r2SCANh predicts that Bi7Cd16ScSb8O48 (space group R3) has a volume of 13 Å3/atom.
r²SCAN predicts that AgCuHgSiS4 (space group Pc) has a volume of 21 Å3/atom.
r2SCAN+rVV10 gives Au1 Hg7 In32 Se24 (space group P1, no. 1) a volume of 28 Å3/atom.
r²SCAN predicts that In1 Sc1 Se2 (space group R-3m, no. 166) has a volume of 26 Å3/atom.
r2SCAN+rVV10 gives As1 P1 Sr2 Zn1 (space group Cmc21, no. 36) a volume of 26 Å3/atom.
r²SCAN predicts that KLi3SiO4 (space group I4/m) has a volume of 11 Å3/atom.
r2SCAN+rVV10 gives Mg2CdZn2S5 (space group I-4m2) a volume of 22 Å3/atom.
r²SCAN gives Zr6N5 (space group C2/m) a volume of 13 Å3/atom.
r²SCAN gives Hf2 Ir1 Mo1 (space group Fm-3m, no. 225) a volume of 17 Å3/atom.
Measurements on TiPtSn (F-43m) find a volume of 19.48 Å³/atom (diffraction). r2SCAN+rVV10 predicts that half-Heusler TiPtSn has a volume of 20 Å3/atom.
r2SCAN+U predicts that Pb5Ti5O14 (space group P1) has a volume of 14 Å3/atom.
r2SCAN+U predicts that Mn1 O6 Pb2 Te1 (space group Fm-3m, no. 225) has a volume of 13 Å3/atom.
r²SCAN predicts that In1 Ni3 (space group P63/mmc, no. 194) has a volume of 13 Å3/atom.
r2SCANh gives TiSn7O8(SO4)8 (space group P-1) a volume of 13 Å3/atom.
In the lab, ZnS (P63mc) shows a volume of 19.76 Å³/atom (10-layer polytype, diffraction). HSE gives 10H-ZnS (space group P63mc, no. 186) a volume of 20 Å3/atom.
r²SCAN predicts that Ga1 Li3 Mg4 (space group R-3m, no. 166) has a volume of 19 Å3/atom.
r2SCAN+rVV10 gives Bi3 S6 Sc1 (space group R-3, no. 148) a volume of 26 Å3/atom.
GGA-PBEsol gives La1 Pd6 Sn4 (space group P-6m2, no. 187) a volume of 19 Å3/atom.
In experiments on YVO4 (I41/amd), the volume is 13.28 Å³/atom (diffraction). B3LYP predicts that scheelite-type YVO4 has a volume of 12 Å3/atom.
r²SCAN gives Ta1 Te4 Tl3 (space group I-43m, no. 217) a volume of 37 Å3/atom.
r²SCAN predicts that Cd1 N4 Zr6 (space group Cmcm, no. 63) has a volume of 15 Å3/atom.
r2SCAN+rVV10 predicts that Bi3 Sn3 Zr10 (space group P-62m, no. 189) has a volume of 23 Å3/atom.
r²SCAN gives ReOs (space group P-6m2) a volume of 14 Å3/atom.
r²SCAN gives Co1 Ti2 V2 (space group I4/mmm, no. 139) a volume of 14 Å3/atom.